Simulation summary

Calculations on Cr2CdSe4 spinel with vdW-DF2 yield a longitudinal speed of sound of 4.14 km/s, a transverse speed of sound of 2.14 km/s and a Debye temperature of 242 K. Experimentally, it has a Debye temperature of 237 K (polycrystal, calorimetric, low-temperature heat capacity). Calculations on rock salt YN with r²SCAN+rVV10 yield a calculated least direct gap of 0.94 eV. When it is measured, the smallest direct gap is 1.45 eV (powder, optical absorption edge).